Simulation summary

SevenNet-l3i5 (machine-learned potential) gives a neutral chromium vacancy (V_Cr) in CrN in I4/mmm (Cr-rich limit, 32-atom supercell) a formation energy E_f of 0.12 eV.
DFT-r2SCAN gives an ultrathin sheet of ordered Al0.5Ga0.5Te a CBM depth below vacuum of 3.52 eV.
PBE0@PBE gives the (010) surface plane of AlIn2P2Sb in Imm2 (10.6-Å-thick slab) a calculated band-gap energy of 1.63 eV.
optB88-vdW gives the (100) surface plane of NbO4V in Imm2 (8.0-Å-thick slab) (remark: doubtful: it includes the strain energy of another functional's geometry) an E_surf of 0.67 J m⁻².
DFT-PBEsol gives the (110) surface of CaHfIrZn in F-43m (9.4 Å film) a mean density of states in a window of roughly ±0.2 eV centred on E_F of 0.934 states/eV per atom.
SCAN predicts that Li2AgSb in Cmcm (remark: doubtful) has a hole effective mass m_h* harmonically averaged over directions of 0.210 m₀.
HSE06+D4 gives ordered Mg0.5Zn0.5Se in P3m1 a calculated band-gap energy of 2.62 eV.
DFT-r2SCAN predicts that ordered WTe1.5S0.5 in Cm has a hole effective mass m_h* harmonically averaged over directions of 1.325 m₀.
DFT-PBE predicts that a (001) thin film of ordered In0.5Ga0.5Bi (~15 Å thick, outermost Bi replaced by Sb) has a calculated band-gap energy of 0.00 eV.
MACE-MPA-0 (machine-learned potential) predicts that Pt substituting for Rh in YRh2Si2 in I4/mmm (1 in 10) has a substitution energy of 0.19 eV.
DFT (LDA) gives a neutral selenium vacancy (Vac_Se) (next to 3 Mo) in MoS2Se2V in P3m1 (supercell size: 24 atoms, reference: pure elements) (remark: doubtful: it includes the strain energy of another functional's geometry) a formation energy E_f of 2.89 eV.
DFT-PBE predicts that the (111) surface plane of fluorite-type CoSi2 in Fm-3m (9.3-Å-thick slab) has an average nearest-neighbour interatomic distance of 2.314 Å, a film thickness t from the outermost nuclear positions of 7.695 Å and a shortest interatomic distance of 2.298 Å.
PW91 gives neutral interstitial carbon (C_i) in Ga2Li3 in R-3m (35 atoms per supercell) a mean density of states in a window of roughly ±0.4 eV centred on E_F of 0.208 states/eV per atom.
vdW-DF-C09 predicts that MoNb2W2 in Cm has a mean density of states in a window of roughly ±0.4 eV centred on E_F of 0.554 states/eV per atom.
Measurements on GeSe (Pnma) find an electron affinity of 4.27 eV (ionisation energy less the band gap). PBE0@PBE gives a sheet of alpha-GeSe in Pnma (2 layers) a CBM depth below vacuum of 3.05 eV.
revPBE+D3(BJ) gives the (001) surface plane of CrB-type CaSi (7.7-Å-thick slab) a mean density of states in a window of roughly ±0.2 eV centred on E_F of 0.477 states/eV per atom.